Calculated properties

Crystal; Space group; Functional; Result; measured
Bi2Te2S; R-3m; GW (G0W0 from PBE); calculated minimum direct band gap 0.326 eV; band gap 0.22 eV (polycrystal, from the Seebeck coefficient against temperature)
PbCdSe2; P4mm; rev-vdW-DF2; "DOS near EF (about ±0.2 eV) 0.173 states/eV per atom; avg. Fermi velocity vF 5.378 10⁵ m/s"; -